At the HSE06 hybrid DFT level, Ag4SnGe3P4H12I8Br4 [P1] shows a calculated energy band gap of 2.26 eV.
According to r2SCAN meta-GGA, Sc2HfC3 [No. 71] has a ΔHf of -0.57 eV per atom.
At the r²SCAN+rVV10 level, Ra2P2S6 [P-1] shows an incompressibility of 31 GPa.
According to r2SCAN meta-GGA, Mn4Co4Rh4SnSb3 [No. 99] has a G-modulus of 82 GPa and a modulus of elasticity of 214 GPa.
At the r2SCAN meta-GGA level, Cs2Ba4Sc20Hf2Ge6N17 [No. 139] (remark: the magnetic order is undecided) shows a magnetic moment of 0.02 μB per atom.
According to r2SCAN meta-GGA, SrCdO2 [No. 166] has a ΔHf of -1.95 eV per atom.
At the r2SCAN meta-GGA level, trirutile NiTa2O6 shows a mass per unit volume of 8.45 g cm⁻³, an energy above the convex hull of competing phases of -32 meV per atom and an atomisation energy per atom of 6.87 eV per atom.
According to r2SCAN meta-GGA, RaBa3SrO(O2)4 [P4/nmm] has a volume of 17.1 Å3/atom.
According to NEVPT2, Ba8Ga4HfTiTe2O24 [No. 166] has a Cr³⁺ ⁴T2 band energy of 1.89 eV and a position of the Cr³⁺ ⁴T_1(⁴F) absorption band of 2.85 eV.
According to r2SCAN meta-GGA, Mg2Pt13Ag5 [No. 160] has a volume of 15.6 Å3/atom.
According to GGA-PBEsol, KZr4N5 [No. 166] has an incompressibility of 172 GPa.
At the r²SCAN+rVV10 level, inverse perovskite Sr3GeO [No. 62] shows a volume of 25.5 Å3/atom. Experiment gives it a volume of 25.73 Å³/atom (diffraction).
According to r2SCAN meta-GGA, C14 Laves phase ZrRu2 has a ΔHf of -0.40 eV per atom.
According to r²SCAN+D4, Nb2S(021) [No. 42] has an E_surf of 2.03 J/m².
According to r²SCAN+U, Y3MoO6 [R-3] has a G-modulus of 61 GPa and a modulus of elasticity of 162 GPa.
At the HSE06 hybrid DFT level, Zn2P2S6 [No. 12] shows a calculated lowest direct bandgap of 3.66 eV, a mass per unit volume of 2.83 g cm⁻³ and an energy above the convex hull of competing phases of 16 meV per atom. In the lab, Zn2P2S6 (C2/m) shows a density of 3.207 g/cm³ (monoclinic, calculated from X-ray cell).